Computed values

Formula; Symmetry; Theory; Result; expt.
tetragonal Mn4Ge; I4/m; r2SCAN; E_form -0.13 eV/atom; -
tetragonal Mn3Si; I4/mmm; r2SCAN; magnetic moment per atom 0.27 μB per atom; -
monoclinic CoBO3; C2/c; r2SCAN; K0 288 GPa; -
hexagonal ZrTaS3; P6322; r2SCAN; E_form -1.56 eV/atom; -
K13Fe4O17; I-4; r²SCAN+U; E_form -1.41 eV/atom; -
tetragonal VAsO4; I41md; HSE06; "maximum local moment m_max 1.47 Bohr magnetons; saturation magnetic polarisation Js 0.00 T; energy of the lowest non-ferromagnetic order relative to the ferromagnetic state -4 meV per magnetic atom"; -
NbS2; P-6m2; r²SCAN+rVV10; "maximum local moment m_max 0.43 Bohr magnetons; saturation magnetic polarisation Js 0.15 T; Fermi-level spin polarization magnitude 68 %; energy of the lowest non-ferromagnetic order relative to the ferromagnetic state 3 meV per magnetic atom"; -
monoclinic KLa2NbO6; P21/c; r²SCANh; magnetic moment per atom 0.00 μB per atom; -
CaLaMgTaO6; Pc; r2SCAN; calculated energy band gap 4.71 eV; -
CsRbLu2O4; P-6m2; an optimally tuned hybrid (PBE-based, with a spin-orbit correction); calculated difference between the minimum direct gap and the fundamental gap with the optimally tuned hybrid functional 0.36 eV; -
trigonal Sb3C16F9; P3; r²SCAN+rVV10; atomic volume 13.4 Å^3/atom; -
hexagonal TlBa2O3Br; P63/mmc; HSE06; calculated minimum vertical gap between the valence and conduction bands 3.41 eV; -
monoclinic Co5O6; C2/m; r²SCAN+U+rVV10; "density ρ 6.03 g cm⁻³; formation energy ΔEcp relative to the most competing phases 228 meV atom⁻¹; density of states at the Fermi energy 0.20 per eV per atom"; -
monoclinic Ge5O3(BO3)2Te4; C2; PBE; calculated energy band gap 1.24 eV; -
tetragonal Na2NbF6; P42/mnm; r2SCAN; "maximum local moment m_max 0.47 Bohr magnetons; saturation magnetic polarisation Js 0.09 T; energy of the lowest non-ferromagnetic order relative to the ferromagnetic state 0.0 meV per magnetic atom"; -
monoclinic TiSnF8; P2; r²SCAN+rVV10; "density ρ 4.02 g cm⁻³; formation energy ΔEcp relative to the most competing phases 59 meV atom⁻¹; cohesive energy per atom 4.65 eV/atom"; -
cubic WIrGa; F-43m; r²SCAN+D4; calculated energy band gap 0.00 eV; -
rhombohedral Y2CBr2; R-3m; HSE06; calculated minimum vertical gap between the valence and conduction bands 1.66 eV; -
trigonal K2ZrF6; P-3m1; PBE; E_form -3.40 eV/atom; -
orthorhombic RbKNb2O6; Imm2; HSE06; atomic volume 13.4 Å^3/atom; -
trigonal Li4Ni2Ga2Ge; P3m1; r2SCAN; atomic volume 12.6 Å^3/atom; -
NaY2C; P-3m1; r2SCAN; E_form -0.28 eV/atom; -
monoclinic Cs5BiO5; Cm; r2SCAN; magnetic moment per atom 0.00 μB per atom; -
orthorhombic PbSbO2Cl; Cmcm; PBE; atomic volume 19.7 Å^3/atom; volume 18.69 Å³/atom (diffraction)
tetragonal TlAgCd2Se4; I-4; r²SCAN+rVV10; atomic volume 28.6 Å^3/atom; -
tetragonal Sr2ZnF6; I4/mmm; PBE; calculated energy band gap 4.28 eV; -
monoclinic CuNiO2; C2/m; r²SCAN+U; atomic volume 9.6 Å^3/atom; -
Sr2Co2O5; Pmc21; HSE06; E_form -2.06 eV/atom; -
rhombohedral CoRhO2; R-3m; r2SCAN; E_form -1.04 eV/atom; -
rhombohedral TlLaCd2S4; R-3m; r²SCAN+rVV10; E_form -1.22 eV/atom; -
FeCr2O7; C2; PBE+U; "maximum local moment m_max 3.44 Bohr magnetons; saturation magnetic polarisation Js 0.00 T; energy of the lowest non-ferromagnetic order relative to the ferromagnetic state -9 meV per magnetic atom"; -
rhombohedral CsK2Au3Bi2; R-3m; HSE06 with spin-orbit coupling; "Eg (HSE06+SOC) 0.97 eV; E_inv (HSE06, negative for inverted bands) 0.97 eV"; -